DFT results

According to DFT-PBEsol, the (100) surface of WCo2Ni (space group I-4m2) (3.5 Å thick film) (remark: doubtful: this method may have relaxed the cell to another structure than the given one) has a maximum spin magnetic moment on a single atom of 1.308 Bohr magnetons. At the r²SCAN+rVV10 level, a neutral Rh monovacancy (V_Rh) in FeRh2Pt (space group P4/mmm) (vs. pure elements, 32 atoms/cell) shows an energy of formation of 2.09 eV. According to M06-SX, Au at the In position (Au_In) in InGaZnO4 (IGZO) (space group R3m) (site fraction 1/4) has a calculated maximum bandgap in the neighbourhood of the Fermi energy of 2.308 eV, a calculated energy gap between occupied and unoccupied states of 2.308 eV, a total spin moment per cell of 2 Bohr magnetons and a maximum spin magnetic moment on a single atom of 0.976 Bohr magnetons. When undoped InGaZnO4 (R-3m) is measured, the band gap is 3.27 eV (powder, optical gap). At the WC level, the (110) surface of Mo4Rh5Zn (space group P4/mmm) (7.7 Å thick film) (remark: doubtful: it includes the strain energy of another functional's geometry) shows a surface energy of 3.08 J/m^2. According to SevenNet-0 (machine-learned potential), a neutral Ag-on-vanadium antisite (Ag_V) in AgCu2VSe4 (space group P-42m) (vs. pure elements, 32 atoms/cell) has an energy of formation of 3.36 eV. At the HSEsol level, the (11-20) surface of ordered Hg0.4Zn0.6Te (space group R3m) (8.8 Å thick film) shows an ionization energy of 5.61 eV. According to SevenNet-0 (machine-learned potential), DyAlO3 (space group Pnma) has an enthalpy of formation of -3.38 eV atom⁻¹. As measured, it has a formation enthalpy of -1794.6 kJ/mol, or -3.72 eV/atom (perovskite, 298 K). At the r²SCAN+D3(BJ) level, Pb at the Ti position (Pb_Ti) in Ti2WMoSe8 (space group Imm2) (site fraction 1/4) shows a DOS near E_F (about ±0.4 eV) of 0.338 states/eV per atom. At the HISS level, Sn at the As position (Sn_As) (5-fold site) in LaIrPdAs2 (space group P4/nmm) (site fraction 1/16) (remark: doubtful: the differences between the cells may be largely numerical noise or rounding) shows a DOS near E_F (about ±0.4 eV) of 0.313 states/eV per atom. According to SCAN, AuCu5Sn6 (space group P-3m1) has a DOS near E_F (about ±0.4 eV) of 0.302 states/eV per atom. At the BEEF-vdW level, the (100) surface of MgLaIrGe2 (space group I-4m2) (12.5 Å film) shows a work function of 3.81 eV. According to DFT-PBEsol, the (010) surface of HgZn2O3 (space group Fdd2) (15.3 Å film) has a calculated bandgap of 0.28 eV. According to HSE12s, a neutral Ru-on-Al antisite (Ru_Al) (site 2 of 2) in Ba2RuAlO6 (space group R-3m) (calculated in a cell of 40 atoms) (remark: not the ground state) has a calculated energy gap between occupied and unoccupied states of 1.077 eV, a total spin moment per cell of 11 Bohr magnetons and a maximum spin magnetic moment on a single atom of 1.887 Bohr magnetons. According to DFT-r2SCAN, Pt at the Rh position (Pt_Rh) in Ca2Rh (space group Fm-3m) (site fraction 1/16) has a substitution energy E_sub of -1.69 eV. According to vdW-DF, the (110) surface of Rb2AgRhCl6 (space group Fm-3m) (10.5 Å thick film) (remark: doubtful: it includes the strain energy of another functional's geometry) has a surface energy of 0.38 J/m^2. According to DFT-HSE06, W2RuIr4Cu (space group P3m1) (remark: doubtful: it includes the strain energy of another functional's geometry) has an enthalpy of formation of -0.08 eV atom⁻¹.